{"compound": "Ag2HgSiTe4", "space_group": "#121", "method": "r2SCAN+rVV10", "bulk modulus B [GPa]": 48}
{"compound": "CuGa3Ir2Th3", "space_group": "#189", "method": "r2SCAN", "bulk modulus B [GPa]": 127}
{"compound": "ordered Cs0.5Na0.5H", "space_group": "#63", "method": "r2SCAN", "bulk modulus B [GPa]": 13}
{"compound": "Zr4Al3", "space_group": "P6/mmm", "method": "r2SCAN", "bulk modulus B [GPa]": 112}
{"compound": "C4InTi5", "space_group": "#160", "method": "r2SCAN", "bulk modulus B [GPa]": 185}
{"compound": "BCoCr", "space_group": "#62", "method": "r2SCAN", "bulk modulus B [GPa]": 222}
{"compound": "FeVO4 (iron vanadate)", "space_group": "#14", "experiment": "FeVO4 (P2/c): bulk modulus 174 GPa (high-pressure powder XRD)", "method": "r2SCAN+U", "bulk modulus B [GPa]": 48}
{"compound": "LaCeTeF4", "space_group": "P63mc", "method": "r2SCAN+U", "bulk modulus B [GPa]": 93}
{"compound": "KAlMo2O8 (potassium aluminum molybdate)", "space_group": "#164", "method": "r2SCAN+rVV10", "bulk modulus B [GPa]": 50}
{"compound": "Al3B10Li2", "space_group": "#65", "method": "PBE", "bulk modulus B [GPa]": 168}
{"compound": "B3GaOs6", "space_group": "#187", "method": "r2SCAN", "bulk modulus B [GPa]": 342}
{"compound": "Mg3Si4Y2Zr", "space_group": "#38", "method": "r2SCAN", "bulk modulus B [GPa]": 84}
{"compound": "As2PaZr", "space_group": "#166", "method": "r2SCAN", "bulk modulus B [GPa]": 115}
{"compound": "Li2NiZrO4", "space_group": "I-4m2", "method": "r2SCAN", "bulk modulus B [GPa]": 141}
{"compound": "AlBeMnO4", "space_group": "#74", "method": "r2SCAN+U", "bulk modulus B [GPa]": 201}
{"compound": "Li4PbO4", "space_group": "Cmcm", "method": "r2SCAN", "bulk modulus B [GPa]": 73}